[DFT-PBEsol] VAlO4 (space group No. 216), substitutional Ge impurity at the Al site (Ge_Al), 12.5% Ge substitution: total magnetic moment per cell = 1 μ_B, maximum site-projected spin moment = 0.154 μ_B
[PBE0] ZnRb2Ge (space group No. 63), neutral Li interstitial (Li_i), 32 atoms/cell (remark: doubtful): calculated widest band gap in the vicinity of the Fermi level = 0.823 eV, calculated energy of the lowest unoccupied state relative to the highest occupied state = 0.823 eV, total magnetic moment per cell = 1 μ_B
[r²SCAN+rVV10] CuAu-ordered InCuS2, substitutional Pt impurity at the Cu site (Pt_Cu), substituted fraction x = 1/8: substitution energy E_sub = 1.53 eV
[MACE-MPA-0 (machine-learned potential)] Y2Ge2O7 (space group No. 12): V/N = 14.5 Å^3/atom; vs expt.: Y2Ge2O7 (P41212): volume = 13.02 Å³/atom (diffraction)
[DFT-r2SCAN] V3CrMoAl (space group I4/mmm): formation energy from the elements = -0.11 eV/atom
[r²SCAN+SOC] Sn2NbHfS8 (space group No. 6), freestanding sheet, N = 2 layers: density of states N(E) averaged over approximately EF ± 0.2 eV = 0.352 states/eV per atom
[PET-OMat-S (machine-learned potential)] Pt4CrV3 (space group No. 139): S-wave velocity of the polycrystalline material = 2.950 km/s, elastic Debye temperature θD = 402.6 K
[DFT-r2SCAN] K2Ti2O5 (space group C2/m), (010) surface, 5.7 Å film: ionization energy = 5.66 eV
[DFT-r2SCAN] Sn3InIr2Ca2 (space group No. 8): V/N = 22.3 Å^3/atom
[DFT-r2SCAN] CrMo2TaN2 (space group No. 99), substitutional C impurity at the N site (C_N) (next to 4 Cr, 1 Mo and 1 Ta), substituted fraction x = 1/8: density of states N(E) averaged over approximately EF ± 0.4 eV = 0.381 states/eV per atom, spin polarisation of the electronic states near the Fermi level = 6.15 %, total magnetic moment per cell = 7.911 μ_B, maximum site-projected spin moment = 2.312 μ_B
[DFT-r2SCAN] BaPtIrGe2 (space group I-4m2), neutral Ba vacancy, 25-atom cell: density of states N(E) averaged over approximately EF ± 0.4 eV = 0.300 states/eV per atom
[SCAN0] SnSi2Ge3 (space group No. 186), neutral Si monovacancy (V_Si) (site 2 of 2), 36 atoms/cell (remark: doubtful: the moment doesn't fit the electron count, so bands are partly filled on this k-mesh): total magnetic moment per cell = 1 μ_B, maximum site-projected spin moment = 0.097 μ_B
[DFT-HSE06] SrCaZrPbO6 (space group R3): elastic Debye temperature θD = 458.5 K
[DFT-r2SCAN] chalcopyrite AlCuSe2 (space group No. 122): lattice parameter a = 5.595 Å, c-axis lattice parameter = 11.05 Å; vs expt.: a = 5.617, c = 10.92 Å (chalcopyrite, 298 K)
[DFT-PBEsol] La2Pd5PtGa (space group Cm): formation energy from the elements = -0.82 eV/atom
[DFT-r2SCAN] B1 ZrN, substitutional Sb impurity at the Zr site (Sb_Zr), substituted fraction x = 1/16: density of states N(E) averaged over approximately EF ± 0.4 eV = 0.304 states/eV per atom